formula & space group & system & theory & remark & result & measured \\
\hline
Fe3N2 & I4/mmm & spins alternating (110) planes & DFT-r2SCAN & - & magnetization M 0.00 μ_B/atom & - \\
Ca5Pt2Sn & I4/mcm & on the lattice of Sr5Pt2Sn & DFT-r2SCAN & - & elastic stiffness c33 31.22 GPa; elastic stiffness c44 12.81 GPa; isotropic Poisson ratio (VRH) 0.212; longitudinal acoustic velocity (polycrystalline average) 2.803 km/s; v_t (polycrystal) 1.694 km/s; elastic Debye temperature θ_D 174.4 K & - \\
EuMg5 & F-43m & - & DFT-HSE06 & - & calculated E_gap 0.00 eV & - \\
C18H10Cl2O2S2 & P-1 & at 4.5 GPa & HSE06+D3(BJ) & - & calculated E_g^dir 1.816 eV & C18H10Cl2O2S2 (P-1) at ambient pressure: optical gap 2.08 eV (295 K, optical spectroscopy) \\
Al5GaN5As & P1 & - & DFT-r2SCAN & - & mean atomic volume 12.2 Å³/atom & - \\
C4H21NO6 & P2_1/m & - & r2SCAN+D4 & - & CBM effective mass 0.86 m_0 & - \\
half-Heusler ErNiBi & F-43m & - & LDA+U & - & magnetization M 1.00 μ_B/atom & - \\
C4Cl3CoO4Pb & R3 & - & HSE06+D3 & - & crystallographic density D_x 2.899 g cm⁻³; average nearest-neighbor distance 1.585 Å; lattice constant a 10.10 Å; lattice constant c 9.420 Å; mean bond length between the Pb site and its 4 nearest neighbours 2.471 Å & - \\
Hf2Ti2BiSb & I4mm & - & DFT-PBEsol & - & electronic density of states near the Fermi level (within about 0.2 eV) 0.608 states/eV per atom & - \\
Cs2BaCd2Se4 & C2/m & - & PET-OMat-S (machine-learned potential) & - & Voigt–Reuss–Hill shear modulus 9.52 GPa; E_Hill 24.00 GPa; isotropic Poisson ratio (VRH) 0.260; longitudinal acoustic velocity (polycrystalline average) 2.499 km/s; v_t (polycrystal) 1.423 km/s; elastic Debye temperature θ_D 141.3 K & - \\
ScMnRuGe2 & I-4m2 & - & DFT-PBEsol & - & calculated E_gap 0.00 eV & - \\
CrV2MoO6 & R3 & -0.8% biaxial strain in the (0001) plane & MS0 & doubtful & calculated E_gap 0.00 eV & - \\
TiNbRu3Al3 & Pmm2 & - & OFR2 & - & mean atomic volume 14.6 Å³/atom & - \\
Ge4Sb2S7 & R-3m & - & rev-vdW-DF2 & - & calculated E_gap 0.33 eV & - \\
Pb2Cd2SnSe5 & P-1 & - & revTPSS & - & CBM effective mass 0.29 m_0 & - \\
HgGa2Te2Se2 & P1 & - & DFT-PBEsol & - & E_f -0.36 eV atom⁻¹ & - \\
Sc8Pt4Cu2ZnCd & P2/m & -1.6% biaxial strain in the (001) plane & DFT-r2SCAN & - & lattice constant a 7.943 Å; b-axis lattice constant 4.595 Å; lattice constant c 8.183 Å; crystallographic density D_x 8.482 g cm⁻³; average nearest-neighbor distance 2.778 Å; shortest bond length from Pt to its first coordination sphere 2.764 Å & - \\
Co4Pd4Ni & I4/mmm & - & DFT-r2SCAN & - & electronic density of states near the Fermi level (within about 0.2 eV) 0.739 states/eV per atom; spin polarization near E_F -66.07 %; highest spin moment of any atom 2.044 μB & - \\
SbAsTe3 & Pm & Pm order with 67% unlike pairs & DFT-r2SCAN & - & ΔE relative to the P21/m configuration -0.381 meV/atom & - \\
Mg3Pd4Pb2 & P-3m1 & - & DFT-r2SCAN & - & mean atomic volume 18.0 Å³/atom & - \\
Ta2GaCl6 & C2/m & -0.5% biaxial strain in the (001) plane & r2SCAN+rVV10 & - & electronic density of states near the Fermi level (within about 0.2 eV) 0.099 states/eV per atom; energy difference ΔE with respect to the unstrained lattice 0.475 meV/atom; half-trace of the in-plane stress tensor (compression negative) -0.412 GPa & - \\
Nb2VW3 & P4/mmm & - & MACE-MPA-0 (machine-learned potential) & - & bulk modulus K 272 GPa & - \\
TaMoRuRh5 & Pmm2 & - & r2SCAN-L & doubtful: it includes the strain energy of another functional's geometry & E_f -0.35 eV atom⁻¹ & - \\
KHg4Bi3 & P4/mmm & -1.5% biaxial strain in the (001) plane & DFT-PBEsol & - & mean atomic volume 31.3 Å³/atom & - \\
CsTlCl3 & Pm-3m & - & MS2 & - & electronic density of states near the Fermi level (within about 0.2 eV) 0.197 states/eV per atom & - \\
Ti2MoPt & P4/mmm & - & MS1 & - & E_f -0.67 eV atom⁻¹ & - \\
La4CoBi2 & P21/m & - & DFT (LDA) & doubtful: it includes the strain energy of another functional's geometry & E − E(I4/mmm) 59.83 meV/atom & - \\
Pb2AlNbO6 & Fm-3m & - & SevenNet-0+D3(BJ) (machine-learned potential) & - & mean atomic volume 12.3 Å³/atom & - \\
Cd3Zn2STe4 & R3m & - & Stillinger-Weber (force field) & - & mean atomic volume 29.5 Å³/atom & - \\
K2NiF4-type Ba2SnO4 & - & -1% uniaxial strain along [110] & DFT (LDA) & doubtful & hole effective mass (harmonic mean over directions) 1.775 m_0 & - \\
La3NbO7 & Pnma & +2.4% biaxial strain in the (100) plane, other dimensions held & DFT-PBEsol & - & softest optical mode frequency at q = 0 (negative if unstable) 54.08 cm^-1; mean high-frequency relative permittivity 4.941; static refractive index n(0) averaged over directions 2.223 & - \\
Mn2SeTe & Pmmn & on the lattice of Cd2SeTe & PBEsol+DMFT & - & maximum dynamically screened moment of a d shell in the paramagnetic state 4.537 μB; maximum short-time (τ = 0) d-shell moment 4.574 μB & - \\